DFT results

crystal; space group; case; theory; remark; calculated energy gap [eV]; lab value
trigonal HfPt2Se5Te; P3m1; -2.4% biaxial strain in the (0001) plane, other dimensions held; vdW-DF3-opt2; -; 0.00; -
tetragonal Al2B3N5; I-4m2; at 10 GPa; SCAN; -; 3.00; -
cubic OsIr7; Fm-3m; -; DFT-HSE06; -; 0.00; -
tetragonal InGa2P2As; I-4m2; +3.6% biaxial strain in the (001) plane, other dimensions held; DFT-HSE06; -; 1.06; -
trigonal K3NaMoWO8; P3m1; +1% uniaxial strain along [11-20]; DFT-PBEsol; doubtful: the cells may differ in a second way, such as a distortion that only some of them made, so their differences needn't come from the stated change; 4.57; -
tetragonal In3AlP4; I-42m; -2.4% biaxial strain in the (100) plane, other dimensions held; HISS+SOC; -; 2.51; In3AlP4 (alloy, P63mc): band gap = 2.05 eV (nanostructure, 300 K, cathodoluminescence)
TaV3; Fm-3m; -; DFT (LDA); -; 0.00; -
tetragonal Y2Pd2PBiO2; P4mm; -; r²SCAN+D3(BJ)-ATM; -; 0.00; -
cubic NbCuCo4; F-43m; -; DFT-HSE06; -; 0.00; -
orthorhombic ZnGeN2; Pna21; -; DD-RSH-CAM; -; 3.87; band gap = 3.2 eV
tetragonal SnGe2SiS8; P-4; -; sX-LDA; -; 3.02; -
SiC; P42/mnm; -; DFT-r2SCAN; -; 2.45; SiC (phase not stated): band gap = 3.2 eV
B2 TiCo; -; -; r²SCAN+rVV10; -; 0.00; band gap = 0 eV (a metal, no gap)
Ti4Pt4In2BiSb; I-4; +4.5% uniaxial strain along [110]; DD-r²SCANH+SOC; -; 0.91; -
triclinic Nb2TiSnS8; P-1; +1.5% uniaxial strain along [001]; DFT-r2SCAN; -; 0.00; -
tetragonal In2GeTe; I-42d; -; HISS; -; 0.79; -